Calculations on Zn2SSe in Pmmn with r2SCAN meta-GGA yield a volume of 17.5 Å³ per atom. With DFT (PBEsol), we obtain for LiSn2Cl5 (lithium tin chloride) in P1, No. 1 (+3% (001) biaxial strain) a mean electron mass of 1.13 electron masses. Calculations on KTiTe2 in R3m with TM yield an energy of formation of -0.88 eV per atom. Experiment gives SrFeO3 (cubic perovskite, Pm-3m) an ordered moment of 2.96 μB (single crystal, for Fe, 2 K, single-crystal neutron diffraction). With MS-B86bl, we obtain for cubic perovskite strontium ferrate(IV) in Pm-3m, No. 221 (up-up-down spin configuration) a largest spin moment on one atom of 3.074 μB and an energy relative to the parallel start of 142.8 meV per Fe atom.